First-principles data

formula  space group  case  theory  remark  result  observed
Li2Hf2MnF14  C2/m, #12  -  PBE+U  -  magnetization M 0.2 μB/atom  -
Au2Cu2In3Sn  Pmm2, #25  -  PW91  doubtful: it includes the strain energy of another functional's geometry  E_form -0.1 eV per atom  -
ordered Sn0.5Ge0.5Se  R-3m, #166  +2.4% uniaxial strain along [11-20]  DFT (PBEsol)  -  V/N 24 Å^3/atom  -
magnesia  Fm-3m, #225  -3% uniaxial strain along [111]  B3LYP  -  computed electronic band gap 6.7 eV  unstrained MgO (Fm-3m): band gap = 7.8 eV
hexagonal GST-225  P-3m1, #164  -2.4% biaxial strain in the (0001) plane, other dimensions held  DFT-LDA  -  lowest q = 0 optical phonon frequency ν_opt (minus sign if imaginary) 36.62 cm⁻¹  -
BaSb2  P21/m, #11  -1.5% uniaxial strain along [010]  PET-MAD-S 1.6 (machine-learned potential)  -  total energy per atom referenced to zero strain 1.043 meV atom⁻¹; uniaxial stress (tension positive) -0.628 GPa  -
Cs4WTeO6  P3, #143  +2.25% shear strain between [1-100] and [11-20]  PET-OMAD-S (machine-learned potential)  -  total energy per atom referenced to zero strain 0.041 meV atom⁻¹; τ 0.125 GPa  -
ordered Ga0.75Al0.25N  P3m1, #156  +1% uniaxial strain along [0001]  GFN1-xTB (tight binding)  -  V/N 13 Å^3/atom  -
alpha-aluminum trifluoride  R-3c, #167  -  PET-OMat-S+D3(BJ) (machine-learned potential)  -  bulk elastic modulus 41 GPa  bulk modulus = 53.06 GPa (powder, 295 K, diamond-anvil X-ray diffraction)
La2GaScO6  R-3, #148  -  DFT-LDA  -  V/N 12 Å^3/atom  -
LuScGa6N8  C2/m, #12  -  DFT (PBEsol)  -  E_form -0.5 eV per atom  -
ordered Si0.5Ge0.5  Ama2, #40  +4.5% shear strain between [001] and [010]  PBE0  -  computed min. direct gap 1.430 eV  -
CaZn3O4  C2/m  -  rigid-ion Morse (force field)  -  V/N 10 Å^3/atom  -
Cs4V2S5  Cm, #8  -  DFT (PBE)  doubtful  N(E) within ~0.4 eV of E_F 0.352 states/eV per atom; spin polarisation near the Fermi level 97.83 %  -
AgIn2Sn2  I4mm  -  PBE+D3(BJ)  -  V/N 25 Å^3/atom  -
Hg2ZnTe3  C2, #5  -2% biaxial strain in the (100) plane  DFT (PBEsol)  without LO-TO splitting  highest phonon wavenumber at q = 0 (without LO–TO splitting) 201 cm⁻¹  -
ordered GeS0.5Se0.5  Pmn21, #31  -0.5% uniaxial strain along [100]  rev-vdW-DF2  -  total energy per atom referenced to zero strain 0.023 meV atom⁻¹; uniaxial stress (tension positive) -0.221 GPa  -
GaAlBN3  P3m1, #156  at 12 GPa  DFT (PBE)  -  V/N 9 Å^3/atom  -
LaTiAl2O6  R32, #155  -  hybrid DFT (HSE06)  -  computed electronic band gap 0.0 eV  -
GeSi2O6  C222  +2% biaxial strain in the (100) plane  HSE06@PBE  -  computed electronic band gap 6.1 eV  -
CoPt2Ni  Pmmm, #47  +1.5% biaxial strain in the (100) plane  DFT (PBEsol)  -  maximum first-shell Ni–neighbour separation r_max 2.708 Å; strain perpendicular to the (100) plane -0.949 %  -
InBNP  P3m1  -  PBE+D3(BJ)  -  D_calc 4.417 g/cc; average nearest-neighbor distance 1.986 Å; cell parameter a 3.362 Å; lattice constant c 6.553 Å; In-site bond length averaged over the 3 nearest neighbours 2.030 Å  -
Ni2AuAg  Pmm2, #25  -  EAM (force field)  -  V/N 14 Å^3/atom  -
Sc3SnGe  Pm-3m, #221  -  DFT (r2SCAN)  -  N(E) within ~0.2 eV of E_F 0.549 states/eV per atom  -
KScO2  R-3m, #166  -  MACE-MPA-0 (machine-learned potential)  -  lowest q = 0 optical phonon frequency ν_opt (minus sign if imaginary) 114.6 cm⁻¹  -
brookite titania  -  -  MACE-MPA-0 (machine-learned potential)  -  V/N 11 Å^3/atom  volume = 10.72 Å³/atom (diffraction)
aluminium niobate  P-4m2, #115  at 20 GPa  DFT (PBEsol)  -  V/N 9 Å^3/atom  -
fcc elemental iron  -  -  DFT (PBEsol)  not the ground state  magnetization M 0.4 μB/atom  Fe (fcc, Fm-3m): saturation moment per atom = 2.5 μB (film, metastable fcc, epitaxial, high-spin, lattice constant 3.65 A)
Rb3CuO2  R-3c, #167  +2.25% shear strain between [0001] and [11-20]  GLLB-SC  -  computed min. direct gap 4.090 eV  -
MgIn2Si2  P4mm, #99  -  PET-OMat-S (machine-learned potential)  without LO-TO splitting  highest phonon wavenumber at q = 0 (without LO–TO splitting) 359 cm⁻¹  -
ordered InTe0.5S0.5  Ima2, #46  at 1 GPa  DFT (PBEsol)  -  cell parameter a 6.702 Å; b-axis lattice constant 7.993 Å; lattice constant c 7.993 Å; D_calc 6.040 g/cc; average nearest-neighbor distance 2.785 Å  -
ordered Sn0.0625Si0.4375Ge0.5  Pm, #6  +1% biaxial strain in the (100) plane  DFT (PBEsol)  -  maximum first-shell Si–neighbour separation r_max 2.458 Å; strain perpendicular to the (100) plane -0.630 %  -